Calculated properties

CsK2Br3 (space group P-3m1), Se substituting for Br (next to 6 K), 1 in 12 by HISS -> calculated maximum gap around the Fermi energy 2.420 eV, calculated occupied-unoccupied gap 2.299 eV, total spin magnetic moment of the cell 1 Bohr magnetons, maximum local spin moment 0.833 Bohr magnetons
ordered Ge0.2Si0.8O2 (space group No. 8), nitrogen-on-oxygen substitution (NO) (site 3 of 7), 1 of 20 replaced by DFT-r2SCAN (remark: doubtful) -> calculated maximum gap around the Fermi energy 3.277 eV
NaCl-type magnesium selenide, tin-on-magnesium substitution (SnMg), 1 of 27 replaced by DFT-r2SCAN -> calculated maximum gap around the Fermi energy 2.024 eV, calculated occupied-unoccupied gap 2.024 eV [observed: undoped MgSe (zinc blende, F-43m): band gap 4.05 eV (300 K)]
barium cadmium sulfide Ba2CdS3 (space group No. 62), strontium-on-barium substitution (SrBa) (10-fold site), 1 of 16 replaced by r²SCAN+D3(BJ) -> calculated maximum gap around the Fermi energy 2.624 eV, calculated occupied-unoccupied gap 2.624 eV
orthorhombic cadmium diphosphide, tungsten-on-cadmium substitution (WCd), 1 of 8 replaced by DD-PBE0 -> calculated maximum gap around the Fermi energy 0.686 eV, calculated occupied-unoccupied gap 0.686 eV [observed: undoped CdP2 (P43212): band gap 2.02 eV (single crystal, 293 K)]
Sb2Se2Te (space group No. 160) by DFT-HSE06 -> calculated maximum gap around the Fermi energy 0.609 eV, calculated occupied-unoccupied gap 0.609 eV
Cs2BaSn2Te4 (space group C2/m), neutral H interstitial, 27-atom cell by AM05 -> calculated maximum gap around the Fermi energy 0.970 eV, calculated occupied-unoccupied gap 0.000 eV
indium titanate (space group No. 63), neutral titanium self-interstitial (Ti_i), 32-atom host supercell by GW (G0W0@r²SCAN) -> calculated maximum gap around the Fermi energy 1.438 eV, calculated occupied-unoccupied gap 0.815 eV
AlB5N6 (space group No. 5), gallium-on-boron substitution (GaB) (site 2 of 3), 1 of 20 replaced by DD-RSH-CAM -> calculated maximum gap around the Fermi energy 5.800 eV, calculated occupied-unoccupied gap 5.800 eV
indium gallium telluride InGaTe3 (space group No. 14), zinc-on-gallium substitution (ZnGa), 1 of 8 replaced by DFT-HSE06 -> calculated maximum gap around the Fermi energy 1.292 eV, calculated occupied-unoccupied gap 0.000 eV
stibnite antimony sulfide (space group No. 62), sodium-on-antimony substitution (NaSb) (3-fold site), 1 of 16 replaced by optB86b-vdW -> calculated maximum gap around the Fermi energy 1.040 eV, calculated occupied-unoccupied gap 0.000 eV [observed: undoped Sb2S3 (Pnma): band gap 1.78 eV (298 K, direct)]
InN (space group F-43m) by HISS -> calculated maximum gap around the Fermi energy 1.288 eV, calculated occupied-unoccupied gap 1.288 eV [observed: band gap 0.61 eV (zincblende, direct)]